First-principles data

We ran HSE on Hg2SnSe4 in I-4 and found that its computed band gap is 1.0 eV.

When Ba5In4Te4S7 in Imm2 is calculated with HSE06+D3, the computed band gap is 2.1 eV. When it is measured, the band gap is 2.13 eV (optical absorption edge).

We ran r²SCAN on dolomite-type BaSn(BO3)2 and found that its computed band gap is 4.6 eV.

We ran HSE on TlBiTe2 in R-3m (remark: without spin-orbit coupling) and found that its computed band gap is 0.8 eV.

We ran HSE on chalcopyrite InGaP2 in I-42d and found that its computed band gap is 2.0 eV. In experiments on InGaP2 (phase not stated), the band gap is 1.8 eV.

We ran HSE on MgCdZn2S4 in I-4 and found that its computed band gap is 3.2 eV.

When LiBC in P63/mmc is calculated with GW (G0W0 from r²SCAN), the computed band gap is 1.7 eV.

When Al2TeSe4 in I4/m is calculated with HSE, the computed band gap is 2.3 eV.